Calculated properties

## TiTaSi4 [C2]
PBE results
near-Fermi-level density of states (DOS, window half-width ≈ 0.4 eV): 0.400 states/eV per atom

## trigonal CoAgAl [P3m1, No. 156]
PBE results
E_f: 0.06 eV per atom

## TaW2Si6 [C2/m]
PET-OMat-S (machine-learned potential) results
volume per atom: 14.0 A^3/atom

## cubic antiperovskite Ca3GeO [Pm-3m]
LDA results
volume per atom: 19.6 A^3/atom
experiment: volume = 21.14 Å³/atom (diffraction)

## hexagonal MnCo (11-20) surface [P-6m2, No. 187], 6.1 Å thick
PBEsol results
remark: doubtful
near-Fermi-level density of states (DOS, window half-width ≈ 0.2 eV): 1.479 states/eV per atom
spin polarization near the Fermi level: -9.36 %
maximum atom-resolved spin moment: 3.228 μ_B

## wurtzite ZnTe [P63mc], (11-20) surface, 8.6 Å film
AM05 results
remark: doubtful: it includes the strain energy of another functional's geometry
γ_surf: 0.22 J/m^2
experiment: ZnTe (F-43m): surface energy = 0.56 J/m² ((110) face, fracture energy, fracture experiments)

## trigonal ordered InSe0.5S0.5 [P-3m1, No. 164], neutral S_{Se} center, (0001) biaxial strain ε = -1.5%, 32-atom cell, relative to the pure elements
PBE+D3(BJ) results
ΔEf: -0.27 eV

## chalcopyrite CdGeP2 (110) surface [I-42d, No. 122], 8.1 Å thick
PBE results
theoretical lowest direct bandgap: 1.045 eV
experiment: bulk CdGeP2 (I-42d): band gap = 1.72 eV

## cubic ordered Na2Se0.75S0.25 [Pm-3m, No. 221]
PBEsol results
remark: doubtful
hole conductivity effective mass (directional harmonic mean): 0.779 m_0

## γ-TiCu [P4/nmm], (110) surface, 4.4 Å film
PBE results
near-Fermi-level density of states (DOS, window half-width ≈ 0.2 eV): 1.143 states/eV per atom

## cubic ordered Sc0.5Ga0.5N (001) surface [Fd-3m, No. 227], 6.5 Å thick
PBEsol results
ionization energy: 4.25 eV

## NaBi [P4/mmm], (110) surface, 7.3 Å film
PBEsol results
near-Fermi-level density of states (DOS, window half-width ≈ 0.2 eV): 0.915 states/eV per atom

## AlBN2, (11-20)-cut slab, around 7 Å in thickness, indices relative to the ordered structure's axes, outermost Al exchanged for In
PBEsol results
CBM depth below vacuum: 3.43 eV

## orthorhombic WTi3O8 [Cmmm, No. 65], Ta_{Ti} center (site 1 of 2), substitution level 1/6
PBEsol results
near-Fermi-level density of states (DOS, window half-width ≈ 0.4 eV): 0.495 states/eV per atom

## orthorhombic VCrAs2 (110) surface [Pmc21, No. 26], 14.4 Å thick
PBEsol results
γ_surf: 1.53 J/m^2

## FeTi2S4 [C2/m], (001) surface, 10.1 Å film
PBEsol results
remark: doubtful
work function φ: 5.04 eV

## rhombohedral AgSnTeSe [R3m, No. 160]
PBE results
E_f: -0.22 eV per atom

## Mn3Sn [P63/mmc], (0001) surface, 8.6 Å film
PBE results
work function φ: 4.39 eV

## CrTi3ZrN5 [I4mm], (110) surface, 6.4 Å film
PBEsol results
average nearest-neighbor distance ⟨dNN⟩: 2.038 Å
distance between the top and bottom atomic planes of the slab: 4.611 Å
shortest nearest-neighbor distance: 1.958 Å

## AgCuIn4 [I422], neutral In vacancy, 24-atom cell, from the pure elements
optB88-vdW results
remark: doubtful: it includes the strain energy of another functional's geometry
ΔEf: 0.29 eV

## hexagonal MoN [P63/mmc, No. 194], neutral V_{Mo} center (site 1 of 2), 32-atom supercell, N-rich conditions
PBE results
ΔEf: 0.19 eV

## wurtzite CuCl (10-10) surface [P63mc, No. 186], 9.9 Å thick
PBE results
CBM depth below vacuum: 4.19 eV

## Ba4Si7Ge [C2]
LDA results
remark: doubtful: it includes the strain energy of another functional's geometry
E_f: -0.43 eV per atom

## 3R-MoSe2 [R3m, No. 160]
rev-vdW-DF2 results
hole conductivity effective mass (directional harmonic mean): 0.836 m_0
experiment: MoSe2 (phase not stated): hole mass = 0.75 m_e (monolayer, spin-resolved, heavier of two spin-split valence bands)